First-principles data

PbTi4C3Ge2 [R3m], 6 GPa | r2SCAN+rVV10 | density of states within about 0.2 eV of the Fermi level: 0.369 states/eV per atom
trigonal tellurium [P3221], ε_[1-100] = -4.5%, uniaxial | PBE+D3(BJ) | volume: 31.4 Å³/atom [observed: unstrained Te (P3121): volume 34.00 Å³/atom (diffraction)]
CoNiAl2 [P2/m] | DFT-PBE | volume: 12.5 Å³/atom
Sr2TiNbO6 [I4/m] | PW91 | density of states within about 0.2 eV of the Fermi level: 0.214 states/eV per atom
Hf5S6Se4 [P-3m1], P-3m1 ordering, 20% unlike pairs | PBE+D3(BJ) | volume: 22.6 Å³/atom
CaMnO2 [C2/m], -2.4% biaxial strain parallel to (001) | DFT-PBE | volume: 12.1 Å³/atom
NbWSe2Te2 [P3m1], under biaxial strain of -3% in the (0001) plane, other dimensions fixed | DFT (LDA) | theoretical band gap: 0.00 eV
TiTa [Cmmm], ε_[100] = +1.5%, uniaxial | EAM (force field) | volume: 17.9 Å³/atom
C2SiN4 [Pm] | DFT-PBEsol | volume: 7.5 Å³/atom
alpha-zinc aluminum sulfide, ε_[110] = +0.8%, uniaxial | HSE06@PBE | theoretical smallest direct gap: 3.361 eV
tetragonal barium titanium oxide, 5 GPa | rigid-ion Morse (force field) (remark: doubtful) | lowest optical phonon at the zone centre (negative if imaginary): 200.3 cm⁻¹
LiBiBr4, 2D sheet, ε_biax = +0.5% in plane | DFT-PBE | electron affinity: 4.59 eV
ScMnCo [Imma] | DFT (r2SCAN) (remark: not the ground state) | magnetic moment: 0.82 μB/atom
Sr3HfTi2O9 [P4/mmm], 16 GPa | DFT-PBE | electron effective mass: 0.60 m_e
Fe6Co5Ni [Pmmm], ε_[010] = -0.8%, uniaxial | DFT-PBE | magnetic moment: 2.18 μB/atom
chalcopyrite silver aluminium telluride, +1.6% biaxial strain parallel to (001) | PET-OMat-S (machine-learned potential) | energy relative to the unstrained cell: 2.035 meV/atom | mean in-plane stress, positive in tension: 0.597 GPa
Sr5Ge3H [I4/mcm], lattice parameters set to Ca5Ge3H values | PBE+D3(BJ) (remark: doubtful) | density of states within about 0.4 eV of the Fermi level: 0.448 states/eV per atom
Sr2ZrSnO6 [P4/mmm], on the lattice of Ba2ZrSnO6 | HSE06@PBE | theoretical band gap: 5.19 eV
lithium scandium tetrafluoride [R-3m], 3 GPa | DFT-PBE | lattice constant a: 3.685 Å | lattice constant c: 16.80 Å | density: 3.224 g/cm³ | mean distance to the nearest neighbour: 2.100 Å | shortest distance from Li to its first shell of neighbours: 2.271 Å | longest distance from Li to its first shell of neighbours: 2.280 Å
AgCu4PdSn2 [R3m] | DFT-PBE | volume: 16.0 Å³/atom
sodium niobium oxide [R3m] | PET-OMat-S (machine-learned potential) | volume: 13.1 Å³/atom [observed: NaNbO3 (Pbcm): volume 11.88 Å³/atom (diffraction)]
CsRbCl2 [R-3m] | DFT-PBE | bulk modulus: 13 GPa
PtSi3P2 [P1] | PET-OMat-S (machine-learned potential) | volume: 17.3 Å³/atom
Sc4YN5 [Immm] | r2SCAN+rVV10 | hole mass (harmonic mean over directions): 0.358 m_e
TiW4 [Fmmm], +0.8% biaxial strain in the (001) plane | DFT-PBEsol | density of states within about 0.2 eV of the Fermi level: 0.690 states/eV per atom | energy relative to the unstrained cell: 2.908 meV/atom | mean in-plane stress, positive in tension: 3.758 GPa
PbCd5S2Se4 [Cm] | DFT (LDA) (remark: doubtful) | hole mass (harmonic mean over directions): 0.828 m_e
titanium monoarsenide [F-43m] | SCAN (remark: doubtful: it includes the strain energy of another functional's geometry) | energy relative to the P63/mmc structure: 638.8 meV/atom
ScAl7N8 [Cm] | DFT-PBEsol | formation energy: -1.52 eV/atom
NdLaBr4, 2D sheet, ε_biax = +3% in plane | RPBE | density of states within about 0.2 eV of the Fermi level: 0.286 states/eV per atom | spin polarisation near the Fermi level: 59.62 % | largest spin moment on one atom: 4.105 μB
tetragonal calcium titanium oxide, +2% biaxial strain parallel to (001) | revTPSS | theoretical smallest direct gap: 2.268 eV [observed: unstrained CaTiO3 (orthorhombic perovskite, Pnma): smallest direct gap 3.5 eV (Gamma-Gamma, approximate)]
bcc magnesium metal | r2SCAN+D3(BJ) (remark: doubtful) | mean Fermi velocity: 11.13 10⁵ m/s
Na6GeWO8 [P2], lattice parameters set to Na6SnWO8 values | DFT-PBEsol | electron effective mass: 0.84 m_e